Computed values

monoclinic NbInCa₂O₆ in P2₁/c; r2SCAN; a-axis length: 5.512 Å; b-axis lattice constant: 5.722 Å; lattice parameter c: 9.659 Å; angle β between lattice vectors a and c: 124.95 deg
dysprosium gallium garnet (DGG); r2SCAN; static dielectric constant: 12.6; vs experimental value: static permittivity 12.15 (ceramic, at 14.6 GHz)
potassium blue bronze (Mo₁₀K₃O₃₀); LAK; ΔE_f: -2.23 eV atom⁻¹
scheelite-type strontium molybdate; PBEsol, harmonic, on the crystal relaxed again in that; highest vibrational frequency at Γ including longitudinal-transverse optical splitting: 903 cm^-1
hexagonal barium manganite in P6₃mc; BEEF-vdW; ΔE_f: -2.37 eV atom⁻¹
orthorhombic mercury dichloride in Pnma; HSE06, corrected for spin-orbit coupling (remark: it relaxed far from the starting structure); theoretical band gap E_g: 4.42 eV; vs experimental value: band gap 4.4 eV
wurtzite CdSe in P63mc; BLYP; ion-clamped dielectric constant: 8.66; vs experimental value: electronic permittivity 6.1 (wurtzite, directional average)
CdCl2-type nickel diiodide in R3̄m; r²SCAN+rVV10; V/N: 29.2 Å³ per atom
cubic cobalt diselenide in Pa3̄; BEEF-vdW; longitudinal sound velocity: 4.71 km/s; transverse sound velocity v_t: 2.79 km/s; Debye temperature T_D: 356 K; vs experimental value: Debye temperature 345 K (calorimetric, low-temperature specific heat)
rock-salt barium sulphide in Fm3̄m; HSEsol; ΔE_f: -2.34 eV atom⁻¹; vs experimental value: formation enthalpy -108.1 kcal/mol (298 K)
Cs2SnI6 in Fm-3m, on the r2SCAN+rVV10 structure; DD-r²SCANH (remark: without spin–orbit coupling, which may invert its bands); theoretical band gap E_g: 1.39 eV
LaNiO2 in P4/mmm; MS2; m_spin(Ni): 1.05 μB
MnP-type nickel monosilicide in Pnma; OFR2; V/N: 11.9 Å³ per atom; vs experimental value: volume 12.09 Å³/atom (diffraction)
L21 InMnCu₂; r2SCAN; magnetic moment: 1.00 μB/atom; vs experimental value: saturation moment per atom 1 μB (moment per Mn)
orthorhombic sodium nitrite in Imm2; RPBE (remark: the highest of several in any direction); zone-center LO phonon frequency: 1298 cm^-1
tetragonal Au₂Hf in I4/mmm; BEEF-vdW; magnetic moment: 0.00 μB/atom